Computed values

Tl3AsSe3 (space group R3m), on the r2SCAN+rVV10 structure by G0W0 and the Wannier-Mott model, for the lowest exciton, which may be dark or indirect (remark: with the binding by the Wannier–Mott model) → calculated opt. band gap 1.32 eV; vs experiment: band gap 1.3 eV
Ag2MoO4 (space group Fd-3m), on the r2SCAN structure by B3LYP → calculated minimum vertical gap between the valence and conduction bands 3.95 eV; vs experiment: optical gap 3.38 eV (the highest of five samples, the lowest being 3.30 eV, at an unstated temperature, by diffuse reflectance, on a powder)
beta-brass (CuZn) (space group Pm-3m) by r2SCAN → bulk modulus K 135 GPa; vs experiment: bulk modulus 116.2 GPa (from measured elastic constants)
orthorhombic lithium tetrahydroborate by SCAN → cell volume per atom 8 Å^3/atom
orthorhombic calcium silicon nitride by r2SCAN+D4 → a-axis length 5.102 Å, lattice parameter b 10.160 Å, lattice constant c 14.765 Å; vs experiment: a = 5.123, b = 10.207, c = 14.823 Å (150 K, X-ray diffraction, on the paper's own axes)
L12-ordered CoPt₃ by BEEF-vdW → total magnetic moment per atom 0.8 μB per atom; vs experiment: saturation moment per atom 0.7 μB
monoclinic CeWO₄Cl (space group Pc) by revPBE+D3 (remark: D3 may have made this false) → formation energy per atom -2.5 eV per atom
orthorhombic TmAu₃ (space group Pmmn) by revPBE → formation energy per atom -0.7 eV per atom
tetragonal CeRhIn₅ (space group P4/mmm) by AM05 → a-axis length 4.629 Å, lattice constant c 7.431 Å; vs experiment: a = 4.656, c = 7.542 Å (single crystal, single-crystal diffraction)
rock-salt titanium mononitride by HSE06+D3 (remark: without LO-TO splitting) → highest Γ-point phonon frequency 588 cm⁻¹
NASICON-type RbTi₂(PO₄)₃ by r2SCAN+D4 → bulk modulus K 128 GPa; vs experiment: bulk modulus 104 GPa (R-3c, single crystal, high-pressure single-crystal XRD)
normal spinel magnesium aluminum oxide by PBE (remark: of the electrons alone, at long wavelengths) → optical refractive index 1.76, birefringence 0.000; vs experiment: refractive index 1.72 (mean index)
karrooite (MgTi2O5) (space group Cmcm) by vdW-DF3-opt2 → a-axis length 3.733 Å, lattice parameter b 9.743 Å, lattice constant c 10.037 Å; vs experiment: a = 3.745, b = 9.728, c = 9.99 Å (diffraction, on the paper's own axes)
antifluorite dilithium selenide by optB86b-vdW → cell volume per atom 18 Å^3/atom; vs experiment: volume 18.05 Å³/atom (diffraction)
monoclinic KSb₅S₈ (space group Pc), on the r2SCAN+rVV10 structure by HSE06 with spin-orbit coupling → calculated minimum vertical gap between the valence and conduction bands 2.13 eV; vs experiment: optical gap 1.82 eV (crystalline)
orthorhombic diindium tritelluride (space group Imm2) by LDA → formation energy per atom -0.2 eV per atom; vs experiment: In2Te3 (ZnS type, F-43m): formation enthalpy -199 kJ/mol, or -0.412 eV/atom (298 K)
CsCl-type caesium bromide (space group Pm-3m) by SCAN → vL 2.57 km s⁻¹, transverse sound speed cT 1.48 km s⁻¹, Debye temperature (ΘD) 143 K; vs experiment: longitudinal speed of sound 2.491 km/s (CsCl type, single crystal, 286 K, Hill average of single-crystal constants, ultrasonic pulse), transverse speed of sound 1.413 km/s (CsCl type, single crystal, 286 K, Hill average of single-crystal constants, ultrasonic pulse), Debye temperature 136 K (from elastic constants)
monoclinic potassium wolframate (space group C2/m) by r2SCANh → calculated minimum vertical gap between the valence and conduction bands 6.27 eV
A15 V3Si (space group Pm-3n) by optB88-vdW → bulk modulus K 197 GPa; vs experiment: bulk modulus 176 GPa (300 K)
1T-TiS2 (space group P-3m1) by PBE+D3 → formation energy per atom -1.3 eV per atom; vs experiment: formation enthalpy -407.1 kJ/mol (hexagonal, 298 K)
paraelectric antimony sulfide iodide (space group Pnma) by r2SCAN → a-axis length 8.854 Å, lattice parameter b 4.112 Å, lattice constant c 10.555 Å; vs experiment: a = 8.52, b = 4.1, c = 10.13 Å (diffraction, on the paper's own axes)
HgCl2 (space group Pnma) by r2SCAN0 → formation energy per atom -0.8 eV per atom; vs experiment: formation enthalpy -224.3 kJ/mol (orthorhombic)
CsCl-type nickel titanium by revPBE+D3 → spin contribution to the Ti magnetic moment 0.00 μ_B, spin contribution to the Ni magnetic moment 0.00 μ_B
stannite copper zinc tin selenide by HSEsol → calculated Eg 0.7 eV; vs experiment: Cu2ZnSnSe4 (tetragonal (kesterite or stannite), I-4): band gap 0.95 eV (300 K, spectroscopic ellipsometry)